crystal	symmetry	case	theory	remark	result	expt.
Cs2MgMnCl6	I4/mmm	Te substituting for Cl, 1 in 18	DFT-PBEsol	-	theoretical widest gap near the Fermi level 1.336 eV; theoretical gap between filled and empty levels 0.000 eV	-
ScCu4Ga3O8	P2/m, no. 10	neutral V_O defect (site 3 of 4), 32-atom simulation cell	B3PW91	-	theoretical widest gap near the Fermi level 2.973 eV; theoretical gap between filled and empty levels 2.973 eV	-
In2S3	-	sheet	HSE12	-	theoretical widest gap near the Fermi level 3.134 eV; theoretical gap between filled and empty levels 3.134 eV	-
BeInAlSe4	I-4, no. 82	neutral Al_In defect, 56-atom simulation cell	GW (G₀W₀@r²SCAN)	-	theoretical widest gap near the Fermi level 2.889 eV; theoretical gap between filled and empty levels 2.889 eV	-
Al5As2Sb3	Cm, no. 8	-	mBJ	-	theoretical widest gap near the Fermi level 1.701 eV; theoretical gap between filled and empty levels 1.701 eV	-
InAl5Sb6	Pm, no. 6	Ti_Al defect (site 3 of 5), 1 out of 10	r²SCAN+rVV10	-	theoretical widest gap near the Fermi level 0.284 eV; theoretical gap between filled and empty levels 0.284 eV	-
RbGaH2	Pnma, no. 62	-	DD-r²SCANH+SOC	-	theoretical widest gap near the Fermi level 2.740 eV; theoretical gap between filled and empty levels 2.740 eV	-
chalcopyrite copper gallium diselenide	I-42d, no. 122	Hf_Ga defect, 12.5% Hf doping	DFT-HSE06	doubtful: the moment doesn't fit the electron count, so bands are partly filled on this k-mesh	theoretical widest gap near the Fermi level 1.432 eV; theoretical gap between filled and empty levels 0.000 eV; net spin moment of the cell 0.751 μB; largest spin moment on one atom 0.407 μB	undoped CuGaSe2 (chalcopyrite, I-42d): band gap 1.7 eV (298 K)
InGa5Al2P8	Pm	neutral Al-on-Ga antisite (site 1 of 5), 32-atom cell	M06-SX	-	theoretical widest gap near the Fermi level 2.178 eV; theoretical gap between filled and empty levels 2.178 eV	-
SnB2TiO6	R-3, no. 148	Bi_Ti defect, 1 out of 4	r²SCAN+rVV10	doubtful: the cells may differ in a second way, such as a distortion that only some of them made, so their differences needn't come from the stated change	theoretical widest gap near the Fermi level 0.841 eV; theoretical gap between filled and empty levels 0.751 eV	-
YSc3Al2N6	C2/m, no. 12	neutral V_N defect (next to 2 Al and 4 Sc), 36-atom simulation cell	DFT-r2SCAN	-	theoretical widest gap near the Fermi level 0.508 eV; theoretical gap between filled and empty levels 0.000 eV	-
MnIn2GeO6	R3, no. 146	Sb_Mn defect, 1 out of 4	PBE0	doubtful: the moment doesn't fit the electron count, so bands are partly filled on this k-mesh	theoretical widest gap near the Fermi level 2.172 eV; theoretical gap between filled and empty levels 0.000 eV; net spin moment of the cell 15 μB; largest spin moment on one atom 4.344 μB	-
RbBrCl2	P63/mmc	-	BEEF-vdW	-	theoretical widest gap near the Fermi level 2.519 eV; theoretical gap between filled and empty levels 2.519 eV	-
Al4N3P	Pm, no. 6	-	LAK	-	theoretical widest gap near the Fermi level 1.422 eV; theoretical gap between filled and empty levels 1.422 eV	-
Ga3Al3As2Sb4	Pmm2, no. 25	-	DFT-HSE06	-	theoretical widest gap near the Fermi level 0.856 eV; theoretical gap between filled and empty levels 0.856 eV	-
Mg2HgZn2Te5	Imm2, no. 44	-	GW (G₀W₀@r²SCAN)	-	theoretical widest gap near the Fermi level 1.877 eV; theoretical gap between filled and empty levels 1.877 eV	-
Ag2GeS3	Cm, no. 8	Re_Ge defect, 1 out of 6	DFT-r2SCAN	-	theoretical widest gap near the Fermi level 0.273 eV; theoretical gap between filled and empty levels 0.273 eV	undoped Ag2GeS3 (Cmc21): band gap 1.98 eV (optical absorption edge)
Cs4HClBr2	P2/m, no. 10	Te_Cl defect, 1 out of 4	DFT-HSE06	-	theoretical widest gap near the Fermi level 3.221 eV; theoretical gap between filled and empty levels 0.852 eV; net spin moment of the cell 1 μB; largest spin moment on one atom 0.802 μB	-
LiTl2SbCl6	C2/m	-	DFT-r2SCAN	-	theoretical widest gap near the Fermi level 3.323 eV; theoretical gap between filled and empty levels 3.323 eV	-
MoO3-II	P21/m	Pd substituting for Mo, 1 in 8	HSE12s	-	theoretical widest gap near the Fermi level 2.834 eV; theoretical gap between filled and empty levels 2.834 eV; net spin moment of the cell 2 μB; largest spin moment on one atom 0.910 μB	undoped MoO3 (α, orthorhombic): band gap 3.0 eV (bulk, approximate value)
CsCaAt3	Cmcm, no. 63	I_At defect (4-fold site), 16.7% I doping	DFT-HSE06	-	theoretical widest gap near the Fermi level 3.773 eV; theoretical gap between filled and empty levels 3.773 eV	-
Zn4STe3	R3m, no. 160	neutral V_S defect, 32-atom simulation cell	rev-vdW-DF2	-	theoretical widest gap near the Fermi level 1.028 eV; theoretical gap between filled and empty levels 1.028 eV	-
GeS	-	sheet	HISS	-	theoretical widest gap near the Fermi level 3.590 eV; theoretical gap between filled and empty levels 3.590 eV	-
MgTa2O6 (magnesium tantalate)	P4_2/mnm, no. 136	Mo_Mg defect, 1 out of 4	DFT-PBEsol	-	theoretical widest gap near the Fermi level 1.723 eV; theoretical gap between filled and empty levels 0.098 eV	undoped MgTa2O6 (P42/mnm): band gap 4.28 eV (absorption edge in optical transmission)
Mg2SnSiP4	I-4, no. 82	Ge_Sn defect, 1 out of 8	evGW0@PBEsol	-	theoretical widest gap near the Fermi level 2.212 eV; theoretical gap between filled and empty levels 2.212 eV	-
Al7P2As5	I-4m2	neutral Al-on-As antisite (site 2 of 3), 70-atom cell	DFT-r2SCAN	-	theoretical widest gap near the Fermi level 0.605 eV; theoretical gap between filled and empty levels 0.605 eV	-
CaWO4	P2/c	-	DD-RSH-CAM	-	theoretical widest gap near the Fermi level 6.489 eV; theoretical gap between filled and empty levels 6.489 eV	-
Rb2TeBr4I2	I4/m, no. 87	Se_Br defect, 1 out of 20	revM06	doubtful	theoretical widest gap near the Fermi level 2.479 eV	-
SnSTe	C2, no. 5	neutral V_S defect, 36-atom simulation cell	DFT-HSE06	-	theoretical widest gap near the Fermi level 1.708 eV; theoretical gap between filled and empty levels 1.708 eV	-
K2Li2SSe	P4mm	-	HISS	-	theoretical widest gap near the Fermi level 4.277 eV; theoretical gap between filled and empty levels 4.277 eV	-
M'-type yttrium tantalate	-	Cu_Ta defect, 1 out of 4	DFT-PBEsol	-	theoretical widest gap near the Fermi level 3.197 eV; theoretical gap between filled and empty levels 0.090 eV	YTaO4 (P2/c): optical gap 5.1 eV (at an unstated temperature, from absorption and luminescence, on a powder)
BaCu2O2	I4_1/amd, no. 141	Re_Cu defect, 25% Re doping	DD-RSH-CAM	-	theoretical widest gap near the Fermi level 2.547 eV; theoretical gap between filled and empty levels 2.547 eV	-